Pt₆Cu₅Sb, (001)-cut slab, about 12 Å thick (on the ordered crystal's own axes) by r²SCAN → density of states N(E) averaged over approximately EF ± 0.2 eV 0.429 states/eV per atom
W₂RuNi₂Si₄ (No. 156) by SevenNet-0 (machine-learned potential) (remark: doubtful: it relaxed to a cell whose proportions differ from the given one's by over 8%) → mean atomic volume 14.8 Å³ per atom
BiTaO₄ (bismuth tantalate) (No. 8), (010) facet, 7.9 Å film by HSE06 → calculated Eg (direct) 4.531 eV; vs observed: bulk BiTaO4 (P-1): band gap = 3.06 eV (powder, UV-vis diffuse reflectance)
Rb₂NbF₆ (No. 164), O dopant on a F site, 5.56% O by PBEsol (remark: doubtful: it relaxed to a cell whose proportions differ from the given one's by over 8%) → density of states N(E) averaged over approximately EF ± 0.4 eV 0.711 states/eV per atom
Be₄B (tetraberyllium boride) (No. 129), Zn dopant on a Be site (11-fold site), 12.5% Zn by HSEsol → density of states N(E) averaged over approximately EF ± 0.4 eV 0.083 states/eV per atom
Au₂Ag (No. 141), neutral interstitial Ag, 24-atom cell, Ag-rich by HSE06 (remark: doubtful: it includes the strain energy of another functional's geometry) → formation enthalpy 4.26 eV
Pd2AgCuIn (R3m), (11-20) surface, 7.2 Å film by HSE06 (remark: doubtful: it includes the strain energy of another functional's geometry) → surface energy σ 0.86 J/m2
Ti₄WCo₃(110) surface (No. 123), 6.4 Å film by r²SCAN+rVV10 → surface energy σ 2.58 J/m2
YbZn2As2 (P-3m1), (11-20) surface, 6.2 Å film by r²SCAN → CBM depth below vacuum 3.64 eV
Ruddlesden-Popper barium orthostannate by LDA → calculated largest energy gap near the Fermi level 2.738 eV, calculated gap between the highest occupied and lowest unoccupied levels 2.738 eV
Hf₂GaC(112̄0) surface (No. 166), 9.8 Å film by r²SCAN → calculated Eg 0.00 eV
Ba2MgAg3Zn4 (P-4m2), neutral Zn interstitial, 30-atom cell by SOGGA → density of states N(E) averaged over approximately EF ± 0.4 eV 0.544 states/eV per atom
MgZn₂S₂Se(100) surface (No. 44), 5.8 Å film by HSE06 → CBM depth below vacuum 3.11 eV
MgCdTe2 (Cm), (010) surface, 6.9 Å film by BLYP → CBM depth below vacuum 2.99 eV
AuAg₄Sn, (010)-cut slab, about 9 Å thick (on the ordered crystal's own axes), with In for the outermost Sn by HSEsol → density of states N(E) averaged over approximately EF ± 0.2 eV 0.310 states/eV per atom
LaCoNiP₂(100) surface (No. 119), 5.7 Å film by HSE12 → density of states N(E) averaged over approximately EF ± 0.2 eV 0.205 states/eV per atom, spin polarisation near the Fermi level 45.95 %
CsSnF2Br (Cm), neutral Sn vacancy, 35-atom cell, from the pure elements by r²SCAN (remark: doubtful: it includes the strain energy of another functional's geometry) → formation enthalpy 0.48 eV
Rh5In6 (Immm), (001) surface, 20.3 Å film by r²SCAN → work function Φ 4.46 eV
Mg₂Y₃Sc, (101)-cut slab, about 14 Å thick ({301} on the underlying tetragonal axes) by HSE06 → work function Φ 3.26 eV
eta-carbide-type Ti₄Ni₂O by r²SCAN → formation energy per atom -1.16 eV/atom
Ag₄TeO₅(001) surface (No. 87), 7.8 Å film by PBEsol → CBM depth below vacuum 5.46 eV
CuBS2 (I-42d), Ga substituting for B, 1 in 10 by r²SCAN0 → calculated largest energy gap near the Fermi level 3.733 eV, calculated gap between the highest occupied and lowest unoccupied levels 3.733 eV; vs observed: undoped CuBS2 (I-42d): band gap = 3.61 eV (powder, UV-Vis diffuse reflectance)
PtCuAl₄(001) surface (No. 12), 21.1 Å film by r²SCAN → mean NN distance 2.485 Å, film thickness (nucleus to nucleus) 19.90 Å, smallest interatomic separation 2.414 Å
LaScTl₂Se₄ (No. 10), Cd dopant on a Tl site (site 2 of 2), 1 in 8 by BLYP+U (remark: doubtful: the moment doesn't fit the electron count, so bands are partly filled on this k-mesh) → total spin magnetic moment of the cell 0.660 μB, maximum spin magnetic moment on a single atom 0.143 μB